mcconnellite (CuCrO2): calculated and measured properties

C11: calculated: vdW-DF2 197 GPa; HSEsol 261 GPa; r²SCANh 253 GPa; HSE 252 GPa; GGA-PBEsol 187 GPa; AM05 179 GPa; optB86b-vdW 193 GPa; GGA-PBE 194 GPa; DFT-LDA 165 GPa; SCAN 249 GPa; PBE0 254 GPa; r²SCAN+rVV10 238 GPa; r²SCAN 236 GPa; optB88-vdW 199 GPa | expt.: 242 GPa (experimental value quoted from Aktas et al.)
Lattice constant a: calculated: r²SCAN 2.959 Å; optB86b-vdW 2.931 Å; PBE+U 3.035 Å; PBE0 2.979 Å; r²SCANh 2.964 Å; BLYP 3.029 Å; HSE 2.98 Å; GGA-PBE 2.97 Å; DFT-LDA 2.808 Å; HSE06+D3 2.944 Å; rVV10 2.982 Å; GGA-PBEsol 2.895 Å; RPBE 3.016 Å; LAK 3.03 Å | expt.: 2.948 Å (mcconnellite)
Lattice constant c: calculated: r²SCAN+U 17.09 Å; GGA-PBEsol 17.26 Å; vdW-DF2 17.54 Å; revPBE 17.39 Å; HSE 17.06 Å; r²SCAN+D3 17.11 Å; revTPSS 17.34 Å; r²SCAN 17.12 Å; vdW-DF3-opt2 17.33 Å; vdW-DF-cx 17.34 Å; DFT-LDA 17.31 Å; MS2 17.15 Å; PBE+U 17.1 Å; GGA-PBE 17.13 Å | expt.: 17.002 Å (mcconnellite, powder, electric kiln fired, XRD); 17.111 Å (delafossite); 17.111 Å (delafossite 3R, 300 K, hexagonal setting, powder XRD); 17.16 Å (mcconnellite, delafossite type)
Formation energy: calculated: BLYP -1.587 eV/atom; MS2 -1.647 eV/atom; PBE+D3 -1.399 eV/atom; GGA-PBE -1.424 eV/atom; HSE -1.719 eV/atom; r²SCAN+rVV10 -1.793 eV/atom; optB86b-vdW -1.559 eV/atom; PBE+U -1.737 eV/atom; LAK -1.885 eV/atom; PBE0 -1.73 eV/atom; r²SCAN0 -1.918 eV/atom; r²SCAN -1.762 eV/atom; GGA-PBEsol -1.438 eV/atom; DFT-LDA -1.596 eV/atom | expt.: -670.8 kJ/mol, or -1.738 eV/atom (formation enthalpy, delafossite 3R, powder, 298 K, third-law analysis of literature emf data with measured heat capacity)
Volume: calculated: rev-vdW-DF2 10.8 Å³/atom; r²SCAN 10.82 Å³/atom; r²SCAN+rVV10 10.7 Å³/atom; revTPSS 10.73 Å³/atom; GGA-PBEsol 10.44 Å³/atom; PBE+U 11.37 Å³/atom; PBE0 10.92 Å³/atom; optB88-vdW 10.94 Å³/atom; vdW-DF-cx 10.59 Å³/atom; r²SCAN+D4 10.71 Å³/atom; GGA-PBE 11.03 Å³/atom; DFT-LDA 9.85 Å³/atom; MACE-MPA-0 (machine-learned potential) 11.57 Å³/atom; HSE 10.93 Å³/atom | expt.: 10.91 Å³/atom (diffraction)
Curie-Weiss temperature: calculated: r²SCAN+U -42 K | expt.: -211 K (for Cr)